Computed values

According to HSE06@PBE, cadmium mercury chloride (Cd2HgCl6) in Immm, orthorhombic has a calculated smallest direct gap of 3.078 eV.
At the r2SCAN+rVV10 level, Hf3S4Se2 in P-3m1 (P-3m1 order with 17% unlike pairs) (remark: doubtful: it includes the strain energy of another functional's geometry) shows an energy relative to the P-3m1 order with 33% unlike pairs of 3.229 meV/atom.
According to GGA-PBE, Zn3S2Se in P3m1, trigonal ((11-20) biaxial strain, ε∥ = +2.4%, ε⊥ = 0) has a mean electron mass of 0.13 electron masses.
According to PBE0, Ba2LaNbO6 in Fm-3m has a calculated smallest direct gap of 5.194 eV.
At the PBE+rVV10L level, a nanosheet of Ta2SiTe2 shows a work function of 4.48 eV.
At the GGA-PBE level, B1 AlN (remark: doubtful: it includes the strain energy of another functional's geometry) shows an energy relative to the wurtzite structure of 130.5 meV/atom.
At the GGA-PBEsol level, K2CdHgCl6 in P4/mmm (at 3 GPa) shows a volume of 26.1 Å³ per atom.
According to GGA-PBE, lithium aluminum oxide (LiAlO2) in R3m, rhombohedral has a density of 3.033 g/cm³, a mean distance to the nearest neighbour of 1.895 Å, a lattice constant a of 2.841 Å, a lattice constant c of 15.49 Å and a shortest distance from Al to another atom of 1.882 Å. When LiAlO2 (phase not stated) is measured, the density is 2.554 g/cm³.
At the GGA-PBEsol level, NbP in I41md (-0.75% biaxial strain in the (100) plane) shows a lattice constant c of 11.20 Å, a density of 6.676 g/cm³, a mean distance to the nearest neighbour of 2.509 Å, a shortest distance from Nb to its first shell of neighbours of 2.506 Å, a longest distance from Nb to its first shell of neighbours of 2.519 Å and a strain normal to the (100) plane of 0.644 %. Measurements on unstrained NbP (non-centrosymmetric tetragonal, I41md) find a = 3.335, c = 11.379 Å (300 K, powder XRD). Measurements on unstrained NbP (tetragonal, I41md) find a density of 6.5 g/cm³ (298 K).
According to GGA-PBEsol, the Rh-Pt compound Rh2Pt in R32, rhombohedral has a density of states within about 0.2 eV of the Fermi level of 1.974 states/eV per atom.
According to PET-OMat-S (machine-learned potential), gallium aluminum arsenide (Ga4Al3As7) in R3m, rhombohedral has a shear modulus (Hill average) of 39.16 GPa, a Young's modulus (Hill average) of 97.20 GPa, a Poisson's ratio (Hill average) of 0.241, a Vickers hardness (empirical estimate) of 5.914 GPa, a longitudinal speed of sound in a polycrystal of 5.091 km/s and a transverse speed of sound in a polycrystal of 2.974 km/s.
At the GGA-PBE level, ordered In0.5Ga0.5P0.625As0.375 in Cm, monoclinic shows a shortest distance from As to its first shell of neighbours of 2.479 Å and a longest distance from As to its first shell of neighbours of 2.634 Å.
At the rigid-ion Morse (force field) level, zinc titanium oxide (ZnTiO3) in Pna2_1, orthorhombic ((001) in-plane biaxial strain of +3%) (remark: doubtful) shows a lowest optical phonon at the zone centre (negative if imaginary) of 62.35 cm⁻¹.
According to GGA-PBEsol, Ge3Si5 in Cm has a shortest distance from Si to its first shell of neighbours of 2.341 Å and a longest distance from Si to its first shell of neighbours of 2.407 Å.
At the SevenNet-0+D3(BJ) (machine-learned potential) level, mercury zinc telluride (Hg2ZnTe3) in C2, monoclinic (remark: doubtful: it relaxed to a cell whose proportions differ from the given one's by over 8%; without LO-TO splitting) shows a top optical phonon of 173 cm⁻¹.
According to MACE-MPA-0 (machine-learned potential), niobium oxide (Nb2O5) in Cmmm, orthorhombic has a lowest optical phonon at the zone centre (negative if imaginary) of -222.9 cm⁻¹.
According to SevenNet-l3i5 (machine-learned potential), ordered Hf0.5Zr0.5O2 in Cmmm, orthorhombic has a volume of 13.0 Å³ per atom.
According to HSE06, Ge3Si in P-6m2 (+1% uniaxial strain along [0001]) has a calculated smallest direct gap of 0.984 eV.
At the EAM (force field) level, the Fe-Pt-Ni compound Fe2PtNi in Pmm2, orthorhombic ((010) in-plane biaxial strain of -1.5%) shows a volume of 11.5 Å³ per atom.
At the MACE-MPA-0 (machine-learned potential) level, Mo2Hf2CN in Cmmm, orthorhombic shows a volume of 14.2 Å³ per atom.
According to B3LYP, MoSeTe in P-6m2, hexagonal has a calculated band gap of 1.35 eV.
At the GGA-PBE level, a sheet of Ge2SiP3 (+1.5% biaxial strain in its plane) shows an electron affinity of 4.13 eV.
At the PET-MAD-S 1.6 (machine-learned potential) level, titanium niobium aluminum carbide (TiNbAlC) in P-6m2, hexagonal ((0001) in-plane biaxial strain of -0.5%) shows an energy relative to the unstrained cell of 0.681 meV/atom and a mean in-plane stress, positive in tension of -1.559 GPa.
At the GGA-PBEsol level, the Na-In compound Na3In in Fm-3m, cubic (same cell size and shape as Na3Hg) (remark: without LO-TO splitting) shows a top optical phonon of 154 cm⁻¹.